Simulation summary

Ru2Pt in P-62m
functional: LDA
calculated band gap: 0.00 eV

Cu3Al3SeS5 in P31m
functional: r2SCAN
remark: without LO-TO splitting
ω_max(Γ): 520 cm^-1

LiKMoO4 in I-4
functional: SevenNet-0 (machine-learned potential)
wavenumber of the lowest-lying optical phonon at the Brillouin zone centre (negative if imaginary): 74.85 cm^-1

CsLiTe in P-6m2
functional: r²SCAN+D3(BJ)
remark: doubtful: it includes the strain energy of another functional's geometry
formation energy per atom: -1.21 eV/atom

Sr6ZrO8 in Fm-3m, +3% uniaxial strain along [111]
functional: r2SCAN
wavenumber of the lowest-lying optical phonon at the Brillouin zone centre (negative if imaginary): 62.46 cm^-1
orientationally averaged electronic relative permittivity ε_r,∞: 3.382
long-wavelength refractive index n_∞ averaged over polarisation directions: 1.839
refractive index difference n_e − n_o: 0.014

YTeH in P-6m2, -3.6% uniaxial strain along [0001]
functional: DD-RSH-CAM
calculated band gap: 1.76 eV

FrAu3S2 in P-3m1
functional: PBEsol
hole eff. mass (directional harmonic avg.): 0.465 m0
Hill shear modulus: 5.20 GPa
Hill Young's modulus E_H: 13.53 GPa
second-order elastic constant C11: 23.99 GPa
second-order elastic constant C12: 10.92 GPa

w-BN in P63mc, -2.4% uniaxial strain along [1-100]
functional: LMBJ
calculated minimum direct band gap: 9.699 eV
observed: BN (hexagonal layered, P63/mmc): smallest direct gap = 6.36 eV (film, 300 K, photocurrent excitation spectroscopy)

ordered CsSn0.5Ge0.5FBr2 in Pm
functional: WC
remark: doubtful
hole eff. mass (directional harmonic avg.): 1.225 m0

Ga7AsSb6 in R3m
functional: r2SCAN
formation energy per atom: -0.25 eV/atom

RbNaTeBr4Cl2 in C2
functional: HSE06
calculated minimum direct band gap: 3.502 eV

ZrPbO4 in I-4m2
functional: LDA
atomic volume: 14.9 A^3/atom

Hf2VN3 in Immm
functional: PBEsol
remark: without LO-TO splitting
ω_max(Γ): 576 cm^-1

Mg3GaO in Pm-3m
functional: SevenNet-l3i5 (machine-learned potential)
longitudinal sound speed in the polycrystalline material: 6.023 km/s
polycrystalline transverse sound velocity: 3.067 km/s
Debye temperature from elastic constants: 413.4 K

Pt2B in P63/mmc, (0001) plane strained biaxially by +0.75%
functional: HSE06
calculated band gap: 0.00 eV

Cu2Si in Immm
functional: PET-OMat-S (machine-learned potential)
remark: without LO-TO splitting
ω_max(Γ): 272 cm^-1

NaAlMo2O8 (sodium aluminum molybdate) in P-3m1
functional: r2SCAN
effective mass of electrons: 2.73 m0

NaSnP in R3m
functional: MACE-MPA-0 (machine-learned potential)
formation energy per atom: -0.32 eV/atom

ordered BeGeP1.5Sb0.5 in C2
functional: r2SCAN
wavenumber of the lowest-lying optical phonon at the Brillouin zone centre (negative if imaginary): 114.2 cm^-1

Mg2NiN2 in C2/m
functional: LDA
remark: doubtful: it includes the strain energy of another functional's geometry
formation energy per atom: -0.55 eV/atom

SrCu2Te2 in P-3m1
functional: r2SCAN
formation energy per atom: -0.78 eV/atom

ZrTiSnS6 in P3m1, using the ZrTiSnSe6 cell parameters
functional: HSE06+D3(BJ)
calculated minimum direct band gap: 1.411 eV

KAgZn3SO3 in Cm
functional: HSE06
mass density: 4.683 g/cm^3
average distance from each atom to its closest neighbor: 2.102 Å
a-axis lattice constant: 11.68 Å
cell length b: 3.507 Å
lattice parameter c: 9.161 Å
angle between the a and c axes of the conventional cell: 126.9 deg

Sr3SSe2 in P-3m1
functional: PBEsol
wavenumber of the lowest-lying optical phonon at the Brillouin zone centre (negative if imaginary): 80.17 cm^-1
orientationally averaged electronic relative permittivity ε_r,∞: 5.223
directionally averaged lattice thermal conductivity κ_L at 300 K: 7.269 W/m-K
lattice thermal conductivity perpendicular to the c axis at 300 K: 7.278 W/m-K
c-axis lattice thermal conductivity at 300 K: 7.251 W/m-K
directionally averaged lattice thermal conductivity at 300 K without isotope scattering: 7.449 W/m-K

TaAu in P4/nmm, 2 + 2 superlattice
functional: HSE06
remark: doubtful: it includes the strain energy of another functional's geometry
formation energy per atom: -0.08 eV/atom

TaAu3 in Pmmn
functional: PBEsol
a-axis lattice constant: 4.686 Å
cell length b: 6.030 Å
lattice parameter c: 4.783 Å
mass density: 18.96 g/cm^3
average distance from each atom to its closest neighbor: 2.778 Å

SrCa2Ag in P4mm
functional: r2SCAN
atomic volume: 36.4 A^3/atom

Ba4MgSe5 in R-3m
functional: SevenNet-l3i5 (machine-learned potential)
wavenumber of the lowest-lying optical phonon at the Brillouin zone centre (negative if imaginary): 33.03 cm^-1

Co5Ir in C2/m
functional: PBEsol
bulk modulus B: 244 GPa

Mg2Y3Al in P-3m1
functional: HSE06
calculated band gap: 0.00 eV

ordered AlNb2Mo0.5W2.5 in Cm
functional: LDA
remark: doubtful: it includes the strain energy of another functional's geometry
mixing energy relative to AlNb2Mo3 and AlNb2W3 in the Cmmm structure: 4.866 meV/atom

KInS in P21/m
functional: mBEEF
atomic volume: 31.9 A^3/atom